Calculated properties

C12H20Cl2ORuS [P-1] was studied in r2SCAN+rVV10 shifted to the HSE06 gap, where its RI (long-wavelength limit) equals 1.79, its high-frequency relative permittivity equals 3.19, its optical constant n at 589 nm equals 1.82, its optical birefringence (λ → ∞) equals 0.078, its Δn at 589 nm equals 0.098 and its Abbe number (ν_d) equals 28.

Ba3Sb4 [Fdd2, no. 43] was studied in r2SCAN+rVV10, where its stiffness coefficient c11 equals 49.1 GPa, its stiffness coefficient c12 equals 23.0 GPa, its stiffness coefficient c13 equals 17.2 GPa, its stiffness coefficient c22 equals 56.1 GPa, its stiffness coefficient c23 equals 17.6 GPa and its stiffness coefficient c33 equals 56.8 GPa.

Within r2SCAN+rVV10, Cs2CrS3 [Cmce, no. 64] is found to have a Curie transition temperature of 10 K, a magnetic ordering temperature in the mean-field approximation of 20 K, a Θ_CW of 20 K, a spin wave (SW) bandwidth W_SW of 10 meV, a spin wave stiffness D of 17 meV Å² and an exchange stiffness constant of 0.07 pJ/m.

Within r2SCAN, Ag3Au4Al [P4/mmm, no. 123] is found to have a CIE L* of 93, a color coordinate a* of -4, a b* value of 10 and a CIELAB chroma of 11.

Within r2SCAN, Ca2YbSbO6 [Pc] is found to have a principal component of the electric field gradient at the antimony site of -3.24 ×10²¹ V/m², a η of the EFG at Sb of 0.73, a magnitude of the Sb quadrupole coupling constant of 42.6 MHz and a highest ν_NQR(Sb) of 11.8 MHz.

Within r2SCAN, Li2Sm2Ge3 [Cmcm] is found to have an electronic density of states at the Fermi level N(E_F) of 0.18 per eV per atom.

Within r2SCAN + spin-orbit coupling, LiAlF4 [C2/c] is found to have a spin splitting ΔE_VB of 0.00 meV, a valence-band spin-splitting coefficient α of 0.00 eV Å, a conduction-electron spin splitting of 0.00 meV and a SOC-induced spin-splitting parameter α (conduction band) of 0.00 eV Å.

C12H24Ba2Cl2N4NiO18 [P-1, no. 2] was studied in r2SCAN+U+rVV10, where its E_f equals -0.99 eV/atom.

CaRhGe2 [Cmcm, no. 63] was studied in r2SCAN, where its electronic density of states at the Fermi level N(E_F) equals 0.42 per eV per atom.

Within r2SCAN, TiTa2C2 [C2/c, no. 15] is found to have a Ti 3d contribution to N(E_F) in states per eV per Ti atom of 0.90, a Ta 5d contribution to N(E_F) in states per eV per Ta atom of 0.73 and a C 2p contribution to N(E_F) in states per eV per C atom of 0.098.

FeNi [Fd-3m, no. 227] was studied in r2SCAN, where its electronic density of states at the Fermi level N(E_F) equals 0.83 per eV per atom.

LiPm2FeO6 [R-3, no. 148] was studied in r2SCAN+U shifted to the HSE06 gap (remark: 4f levels left out), where its computed excess of the optical onset over the energy gap equals 0.17 eV, its photon energy at which the direct absorption coefficient reaches 10 μm⁻¹ equals 3.00 eV, its 589 nm absorption coefficient due to k-conserving transitions equals 0.00 per μm and its maximum theoretical PV efficiency for a 0.5-micrometer-thick absorber (direct absorption only) equals 6.7 %.

Within r2SCAN shifted to the HSE06 gap, Cs2AgYF6 [Fm-3m, no. 225] is found to have a RI (long-wavelength limit) of 1.54, a high-frequency relative permittivity of 2.36, an optical constant n at 589 nm of 1.55, an Abbe number (ν_d) of 78, a photon energy at which the direct absorption coefficient reaches 1 μm⁻¹ of 6.28 eV and a computed excess of the optical onset over the energy gap of 0.97 eV.

Within r2SCAN, SrAg4Al9 [I4/mcm, no. 140] is found to have a stiffness coefficient c11 of 102 GPa, a stiffness coefficient c12 of 76.3 GPa, a stiffness coefficient c13 of 59.8 GPa, a stiffness coefficient c33 of 110 GPa, a stiffness coefficient c44 of 11.8 GPa and a stiffness coefficient c66 of 30.9 GPa.

RuSe2 [P21/m, no. 11] was studied in HSE06, where its computed electronic band gap equals 0.43 eV. In experiments on RuSe2 (Pa-3), the band gap is 0.76 eV (single crystal, optical absorption).

La3GaO [C2/m, no. 12] was studied in r2SCAN+rVV10, where its stiffness coefficient c44 equals 28.7 GPa, its stiffness coefficient c55 equals 18.2 GPa, its stiffness coefficient c66 equals 29.0 GPa, its stiffness coefficient c15 equals -8.2 GPa, its stiffness coefficient c25 equals 1.2 GPa and its stiffness coefficient c35 equals -4.6 GPa.

Within r2SCAN, RaSc2F8 [C2, no. 5] is found to have a computed electronic band gap of 7.11 eV.

Nb2SiTe4 [P-1, no. 2] was studied in r2SCAN+rVV10, where its pressure derivative of the band gap equals -18.9 meV/GPa, its computed derivative of the band gap with respect to ln V equals 0.57 eV, its computed a_V (lowest direct gap) equals 0.45 eV and its K equals 30.1 GPa.

Within r2SCAN, Sc2Ti4Cu3N3 [C2/c] is found to have an electronic density of states at the Fermi level N(E_F) of 0.65 per eV per atom.

SrCr(PO4)2 [C2/m, no. 12] was studied in r2SCAN+U, where its electron band mass equals 1.40 mₑ.

monoclinic InSe was studied in GW (G₀W₀@r2SCAN), where its computed minimum direct energy gap equals 2.05 eV, its quasi-particle pole strength at the valence band top equals 0.77, its quasiparticle weight at the conduction band minimum equals 0.79, its computed electronic band gap E_g with SOC included equals 1.71 eV and its computed smallest same-k valence-to-conduction gap with SOC equals 2.04 eV. Experimentally, InSe (phase not stated) has a band gap of 1.26 eV (direct). Experimentally, InSe (rhombohedral, R3m) has a smallest direct gap of 1.35 eV.

Within r2SCAN, Ca3LaAg2 [Pmc21, no. 26] is found to have a Bader volume averaged over Ca sites of 17.9 Å³, a Bader volume averaged over La sites of 31.9 Å³ and a Bader volume averaged over Ag sites of 49.3 Å³.

K2Cu2TeO6 [C2/m] was studied in r2SCAN+U, where its E_f equals -1.34 eV/atom.

Ag3TaTe2Se2 [Cmm2, no. 35] was studied in r2SCAN+rVV10, where its a-axis electron effective mass equals 0.76 mₑ, its electron effective mass along [010] equals 1.2 mₑ and its electron effective mass along [001] equals 1.8 mₑ.